Simulation summary

* BaMnTeO₆ in P312: HSE06, on the structure from r2SCAN, of the electrons alone, at long wavelengths birefringence 0.285, refractive index 1.949
* LuGaO3 in P63cm: HSE06, of the electrons alone, at long wavelengths birefringence 0.004, refractive index 1.931
* SmBi₂TiNbO₉ in P2₁: HSEsol, of the electrons alone, at long wavelengths birefringence 0.038, refractive index 2.298
* Ca₃Al₃N₅ in P1̄: r2SCAN, of the electrons alone, at long wavelengths birefringence 0.038, refractive index 2.190
* ordered Hg₀.₅Zn₀.₅S in R3m: HSE06+D3, of the electrons alone, at long wavelengths birefringence 0.051, refractive index 2.503
* SiSeS in P2₁/c: B3LYP, of the electrons alone, at long wavelengths birefringence 0.487, refractive index 1.625
* Fe₂Mo₃O₁₂ in Pbcn: HSE06, on the structure from r2SCAN+U+rVV10, of the electrons alone, at long wavelengths birefringence 0.050, refractive index 1.918
* ordered In₁.₅Ga₀.₅O₃ in Ia3̄: r2SCAN, of the electrons alone, at long wavelengths birefringence 0.000, refractive index 2.070
* calcite-type ScBO₃: r2SCAN, of the electrons alone, at long wavelengths birefringence 0.083, refractive index 1.904; vs observed: refractive index = 1.872 (at 589 nm, greatest principal value, handbook value in mineralogists' notation)
* Cu₂CdSiTe₂S₂ in C2: HSE06, of the electrons alone, at long wavelengths birefringence 0.096, refractive index 2.729
* Zn2MnTa2O8 in C2/c: HSE06, on the structure from r2SCAN+U, of the electrons alone, at long wavelengths birefringence 0.063, refractive index 2.047
* SnWO4 in P213: r2SCAN, of the electrons alone, at long wavelengths birefringence 0.000, refractive index 2.003
* AgV₃O₈ in P2₁/m: r2SCAN, of the electrons alone, at long wavelengths birefringence 0.438, refractive index 2.478
* MgGa₂O₄ in P2₁/c: r2SCANh, of the electrons alone, at long wavelengths birefringence 0.046, refractive index 1.764; vs observed: MgGa2O4 (spinel, Fd-3m): refractive index = 1.869 (single crystal, at 800 nm, ellipsometry)
* ZnInAlS₄ in I4̄: r2SCAN, of the electrons alone, at long wavelengths birefringence 0.014, refractive index 2.258
* Zn₂SiO₄ phase III: HSE06, of the electrons alone, at long wavelengths birefringence 0.013, refractive index 1.684; vs observed: Zn2SiO4 (willemite): refractive index = 1.691 (natural mineral); Zn2SiO4 (β): size of the birefringence = 0.009 (at 589 nm)
* Na₃VO₄ in Pmn2₁: r2SCANh, of the electrons alone, at long wavelengths birefringence 0.021, refractive index 1.578
* Zn₃(AsO₄)₂ in P2₁/c: HSE06, of the electrons alone, at long wavelengths birefringence 0.051, refractive index 1.716
* Ba3Lu4O9 in R3: r2SCAN, of the electrons alone, at long wavelengths birefringence 0.035, refractive index 2.003
* β-FeMoO₄ in C2/m: PBEsol+U, on the structure from r2SCAN+U, of the electrons alone, at long wavelengths birefringence 0.107, refractive index 2.096
* BeSnAsP in Cc: r2SCANh, of the electrons alone, at long wavelengths birefringence 0.107, refractive index 3.164
* NaMgPS4 in I-4: HSEsol, of the electrons alone, at long wavelengths birefringence 0.022, refractive index 1.870
* SrSc₂O₄ in Cmcm: PBE0, of the electrons alone, at long wavelengths birefringence 0.037, refractive index 1.977
* SrZn₂O₃ in Cmc2₁: HSE06, of the electrons alone, at long wavelengths birefringence 0.017, refractive index 1.857
* Li2ZnSnS4 in Pmn21: r2SCAN, of the electrons alone, at long wavelengths birefringence 0.125, refractive index 2.151
* Li₁₁TiAs₅ in Cm: r2SCAN, of the electrons alone, at long wavelengths birefringence 0.215, refractive index 2.871
* CaLu₂O₄ in Pnma: r2SCAN, of the electrons alone, at long wavelengths birefringence 0.060, refractive index 1.998
* La₃GaO₆ in Cmc2₁: r2SCAN, of the electrons alone, at long wavelengths birefringence 0.024, refractive index 2.006
* Ba₃Y₂O₆ in I4/mmm: r2SCAN0, of the electrons alone, at long wavelengths birefringence 0.051, refractive index 1.872
* TlAs3O8 in C2/c: HSE06, of the electrons alone, at long wavelengths birefringence 0.038, refractive index 1.767
* ordered Mg₀.₂₅Hg₀.₂₅Cd₀.₅Se in I4̄2m: HSEsol, of the electrons alone, at long wavelengths birefringence 0.012, refractive index 2.491
* InAl3As4 in P-43m: HSEsol, of the electrons alone, at long wavelengths birefringence 0.000, refractive index 2.973